Ba substituting for Sr (Ba_Sr) (site 1 of 2) in Sr2Bi2O7 in Imma, no. 74 (1 in 8) was studied in HSE06 hybrid DFT, where its calculated widest gap near the Fermi level equals 1.653 eV and its calculated gap between filled and empty levels equals 1.653 eV.
Fe substituting for vanadium (Fe_V) (10-fold site) in SrV3O7 in Pmmn, no. 59 (1 in 12) was studied in r2SCAN meta-GGA, where its calculated widest gap near the Fermi level equals 0.868 eV and its calculated gap between filled and empty levels equals 0.128 eV.
Within HSE06 hybrid DFT, Cs substituting for K in K2Te3 in Pnma (1 in 24) is found to have a calculated widest gap near the Fermi level of 1.352 eV and a calculated gap between filled and empty levels of 1.352 eV.
Cu substituting for vanadium (Cu_V) in scheelite-type lutetium orthovanadate in I4_1/a, no. 88 (1 in 4) was studied in HSE06 hybrid DFT (remark: doubtful: the cell isn't fully relaxed), where its calculated widest gap near the Fermi level equals 0.882 eV, its calculated gap between filled and empty levels equals 0.882 eV, its net spin moment of the cell equals 4 μB and its largest spin moment on one atom equals 0.929 μB. In experiments on undoped LuVO4 (I41/amd), the band gap is 3.8 eV (single crystal).
Within HSE06 hybrid DFT, caesium hexafluorotitanate (Cs2TiF6) in Fm-3m, no. 225 is found to have a calculated widest gap near the Fermi level of 7.334 eV and a calculated gap between filled and empty levels of 7.334 eV.
Al substituting for Sn (Al_Sn) in tetragonal SnTiO3 (1 in 8) was studied in r2SCAN meta-GGA (remark: doubtful), where its calculated widest gap near the Fermi level equals 1.287 eV. Experimentally, undoped SnTiO3 (R-3) has a band gap of 1.82 eV (powder, diffuse reflectance).
Pd substituting for Sn (Pd_Sn) in rutile stannic oxide (1 in 8) was studied in GW (G0W0@PBEsol), where its calculated widest gap near the Fermi level equals 2.559 eV and its calculated gap between filled and empty levels equals 2.559 eV. Experimentally, undoped SnO2 (P42/mnm) has a band gap of 3.6 eV (300 K, optical).
Co substituting for Zn (Co_Zn) in zinc-blende ZnS (25% Co) was studied in r²SCAN+rVV10, where its calculated widest gap near the Fermi level equals 1.222 eV and its calculated gap between filled and empty levels equals 1.222 eV. Measurements on ZnS (sphalerite, F-43m) find a band gap of 3.8 eV (p-type).
Within DFT (PBEsol), B substituting for Zn in zinc-blende ZnSe in F-43m (1 in 16) is found to have a calculated widest gap near the Fermi level of 1.169 eV and a calculated gap between filled and empty levels of 0.000 eV. In the lab, undoped ZnSe (F-43m) shows a band gap of 2.7 eV (bulk).
Te substituting for Ti (Te_Ti) in LiNbO3-type magnesium metatitanate (1 in 8) was studied in HISS, where its calculated widest gap near the Fermi level equals 3.668 eV and its calculated gap between filled and empty levels equals 3.668 eV. In experiments on undoped MgTiO3 (geikielite, R-3), the band gap is 3.7 eV.
Within r2SCAN meta-GGA, P substituting for S in GdTlS2 in R-3m (25% P) is found to have a calculated widest gap near the Fermi level of 0.442 eV and a calculated gap between filled and empty levels of 0.000 eV.
Bi substituting for Y (Bi_Y) in Y2C3N6 in R-3c, no. 167 (1 in 8) was studied in vdW-DF-C09, where its calculated widest gap near the Fermi level equals 3.297 eV and its calculated gap between filled and empty levels equals 3.297 eV.
Ta substituting for W (Ta_W) in HfWO5 in Cc, no. 9 (1 in 4) was studied in B3PW91, where its calculated widest gap near the Fermi level equals 2.113 eV, its calculated gap between filled and empty levels equals 1.978 eV, its net spin moment of the cell equals 1 μB and its largest spin moment on one atom equals 0.642 μB.
Within mTASK, a neutral Al vacancy (V_Al) (site 3 of 5) in Ga3Al5P4As4 in R3m, no. 160 (48-atom cell) is found to have a calculated widest gap near the Fermi level of 1.626 eV and a calculated gap between filled and empty levels of 0.023 eV.
Within r²SCAN+rVV10, N substituting for O (N_O) (next to 2 La and 3 Y) in LaY4LuO9 in Cm, no. 8 (1 in 27) is found to have a calculated widest gap near the Fermi level of 2.536 eV and a calculated gap between filled and empty levels of 1.141 eV.
YTlSSe in P6_3mc, no. 186 was studied in HSE06 hybrid DFT, where its calculated widest gap near the Fermi level equals 1.926 eV and its calculated gap between filled and empty levels equals 1.926 eV.
Re substituting for Mg (Re_Mg) in wurtzite magnesium telluride (1 in 24) was studied in DD-r²SCANH, where its calculated widest gap near the Fermi level equals 3.183 eV, its calculated gap between filled and empty levels equals 3.183 eV, its net spin moment of the cell equals 5 μB and its largest spin moment on one atom equals 4.068 μB. In experiments on undoped MgTe (β, wurtzite, P63mc), the band gap is 3.49 eV (direct).
Within HSE06 hybrid DFT, Bi substituting for Nb (Bi_Nb) in ilmenite-type LN (1 in 8) is found to have a calculated widest gap near the Fermi level of 4.177 eV and a calculated gap between filled and empty levels of 4.177 eV. Experimentally, undoped LiNbO3 (ferroelectric, congruent, R3c) has an optical gap of 3.94 eV (UV-VIS absorption).
Within HSE06 hybrid DFT, HgZn3Se4 in Cm, no. 8 is found to have a calculated widest gap near the Fermi level of 1.435 eV and a calculated gap between filled and empty levels of 1.435 eV.
A neutral Pb vacancy (site 1 of 3) in SrPb3Ti4O12 in Amm2 (40-atom cell) was studied in AM05, where its calculated widest gap near the Fermi level equals 1.083 eV and its calculated gap between filled and empty levels equals 0.687 eV.
Fr2Se3 in Cc, no. 9 was studied in HSE06 hybrid DFT, where its calculated widest gap near the Fermi level equals 1.709 eV and its calculated gap between filled and empty levels equals 1.709 eV.
IGZO (InGaZnO4) in R3m, no. 160 was studied in PBEsol+U, where its calculated widest gap near the Fermi level equals 1.625 eV and its calculated gap between filled and empty levels equals 1.625 eV. In experiments on InGaZnO4 (R-3m), the band gap is 3.5 eV (single crystal).
Within r²SCANh, CaCu2GeS4 in I-42m is found to have a calculated widest gap near the Fermi level of 2.316 eV and a calculated gap between filled and empty levels of 2.316 eV.
cesium tetraiodomercurate(II) (Cs2HgI4) in P2_1, no. 4 was studied in HSE06 hybrid DFT, where its calculated widest gap near the Fermi level equals 2.990 eV and its calculated gap between filled and empty levels equals 2.990 eV.
A neutral S vacancy (V_S) (next to 4 Cd) in Cd3Zn3S2Se4 in P3m1, no. 156 (48-atom cell) was studied in r2SCAN meta-GGA, where its calculated widest gap near the Fermi level equals 1.263 eV and its calculated gap between filled and empty levels equals 1.263 eV.
Within HLE16, Zn substituting for Ca (Zn_Ca) in LiCa3SbO6 in R-3c, no. 167 (1 in 12) is found to have a calculated widest gap near the Fermi level of 4.070 eV and a calculated gap between filled and empty levels of 4.070 eV.
Within r2SCAN meta-GGA, Nb substituting for Zn in ZnAl2O4 spinel in Fd-3m (1 in 8) (remark: doubtful: the moment doesn't fit the electron count, so bands are partly filled on this k-mesh) is found to have a calculated widest gap near the Fermi level of 3.592 eV and a calculated gap between filled and empty levels of 0.000 eV.
Within r²SCAN+D3(BJ)-ATM, zinc-blende beryllium polonide is found to have a calculated widest gap near the Fermi level of 1.935 eV and a calculated gap between filled and empty levels of 1.935 eV.
Within HSE06+D3(BJ), Fe substituting for In (Fe_In) in β-indium monoselenide (1 in 16) is found to have a calculated widest gap near the Fermi level of 0.685 eV, a calculated gap between filled and empty levels of 0.685 eV, a net spin moment of the cell of 5 μB and a largest spin moment on one atom of 3.758 μB. In the lab, undoped InSe (P63/mmc) shows a band gap of 1.34 eV (12 K, photoluminescence).
Within MS0, a nanosheet of Hf4ZrS8Te2 is found to have a calculated widest gap near the Fermi level of 0.315 eV and a calculated gap between filled and empty levels of 0.315 eV.
HMnNiO3 in Cmc2_1, no. 36 was studied in HSE06 hybrid DFT, where its calculated widest gap near the Fermi level equals 3.591 eV, its calculated gap between filled and empty levels equals 3.591 eV and its largest spin moment on one atom equals 3.453 μB.
Within r2SCAN meta-GGA, InGa7P8 in Amm2, no. 38 is found to have a calculated widest gap near the Fermi level of 1.801 eV and a calculated gap between filled and empty levels of 1.801 eV.